Calculated properties

Cs2Pt2In (P-3m1, No. 164) by r2SCAN+rVV10 => mean atomic volume 42.7 Å³/atom
SrRuO3 (Pnma) by r²SCAN => mean atomic volume 12.1 Å³/atom; vs experiment: volume = 12.08 Å³/atom (diffraction)
CsNd3Te4 (P63/mmc, No. 194) by r2SCAN+rVV10 => mean atomic volume 36.0 Å³/atom
MoIr2Pt6 (P-31m) by r²SCAN => mean atomic volume 15.0 Å³/atom
TlCuMg23Cd7S32 (Cm) by r2SCANh => mean atomic volume 23.1 Å³/atom
PtTlPb (F-43m) by r²SCAN => mean atomic volume 25.1 Å³/atom
delafossite cuprous aluminate (R-3m, No. 166) by r²SCAN => mean atomic volume 9.9 Å³/atom; vs experiment: volume = 10.04 Å³/atom (diffraction)
Cd4O(PO4)2 (P21/c, No. 14) by r²SCAN => mean atomic volume 13.3 Å³/atom
YTh2GeSi4 (Amm2, No. 38) by r²SCAN => mean atomic volume 21.7 Å³/atom
NiZr(BO3)2 (R-3, No. 148) by r2SCAN+U => mean atomic volume 9.8 Å³/atom
Ba24AuZr5O36 (P1, No. 1) by r2SCAN0 => mean atomic volume 18.5 Å³/atom
Ag2SO2 (P213, No. 198) by r²SCAN => mean atomic volume 15.3 Å³/atom
AgAu2Sc2InO6 (C2/m, No. 12) by HSEsol => mean atomic volume 13.8 Å³/atom
Ag2In2Se3S (C2) by r2SCAN+rVV10 => mean atomic volume 26.4 Å³/atom
WIr8Tl (Cmmm, No. 65) by r²SCAN => mean atomic volume 16.4 Å³/atom
Ti2O2N (P-3m1) by r²SCAN => mean atomic volume 10.8 Å³/atom
HfTiPd6 (P63/mmc) by r²SCAN => mean atomic volume 15.3 Å³/atom
niobium arsenide (P4/nmm, No. 129) by r²SCAN => mean atomic volume 17.5 Å³/atom; vs experiment: NbAs (I41md): volume = 17.39 Å³/atom (diffraction)
Cs3Li2SiAs3 (C2/m, No. 12) by optB86b-vdW => mean atomic volume 28.4 Å³/atom
Sc2AsS (R-3m, No. 166) by r²SCAN => mean atomic volume 19.1 Å³/atom
Bi31CmO16Se32 (P4mm, No. 99) by r2SCAN+rVV10 => mean atomic volume 23.9 Å³/atom
Nb2BN (Cmcm, No. 63) by r²SCAN => mean atomic volume 11.0 Å³/atom
CsLa4Ni9ZnGe10 (Cc, No. 9) by r²SCAN => mean atomic volume 18.8 Å³/atom
Cs2HfSb2 (Ibam, No. 72) by r2SCAN+rVV10 => mean atomic volume 45.9 Å³/atom